* Cs4SrMnS4 (I222): PBE volume 37.4 Å³/atom
* CaFeF6 (P42/mcm): r2SCAN+U volume 12.1 Å³/atom
* Ag₂PbSe₃ (Cmc2₁): r2SCAN+rVV10 volume 28.4 Å³/atom
* nickel molybdate (I4₁md): r2SCAN+U volume 10.8 Å³/atom
* Be₄ReN₅ (I-4): r2SCAN volume 8.7 Å³/atom
* TiCo2PtH (P4/mmm): r2SCAN volume 10.6 Å³/atom
* Rb₃MoBr₆ (R-3c): r2SCAN+rVV10 volume 35.5 Å³/atom
* CrRuO₄ (I4₁md): r2SCAN+U volume 10.2 Å³/atom
* copper germanium selenide (P3): r2SCAN volume 21.9 Å³/atom [experiment: Cu2GeSe3 (Cc): volume = 21.48 Å³/atom (293 K, diffraction)]
* iron(III) tantalate (P-42₁m): r2SCAN+U volume 11.1 Å³/atom
* TlY₅Se₈ (I-4): r2SCAN+rVV10 volume 24.2 Å³/atom
* Cs₄CaSb₂ (R-3m): PBE volume 63.1 Å³/atom
* Mn₄NBr₅ (P-3m1): r2SCAN+U+rVV10 volume 23.3 Å³/atom
* SbAsTeS (P2₁/m): vdW-DF-cx volume 25.9 Å³/atom
* potassium indium tungstate (R-3): r2SCAN volume 16.2 Å³/atom [experiment: KInW2O8 (P-3c1): volume = 17.56 Å³/atom (diffraction)]
* Pd₂BrCl₃ (P-1): r2SCAN+rVV10 volume 24.0 Å³/atom
* wulfenite (lead molybdate) (I4₁/a): r2SCAN volume 15.0 Å³/atom [experiment: volume = 14.88 Å³/atom (diffraction)]
* ZrTi₃Ni₁₂ (P-3m1): r2SCAN volume 11.8 Å³/atom
* Y₂GeI₂ (R-3m): rev-vdW-DF2 volume 32.1 Å³/atom
* YSnP₂ (P4/nmm): PBE volume 23.0 Å³/atom
* Li₃CoO₄ (Cmmm): r2SCAN+U volume 8.0 Å³/atom
* EuBe₃Al₂O₇ (P3m1): r2SCAN volume 9.4 Å³/atom
* magnesium chloride (Pa-3): vdW-DF-cx volume 20.2 Å³/atom [experiment: MgCl2 (P-3m1): volume = 22.68 Å³/atom (diffraction)]
* nickel metaborate (P6₁22): r2SCAN+U volume 7.9 Å³/atom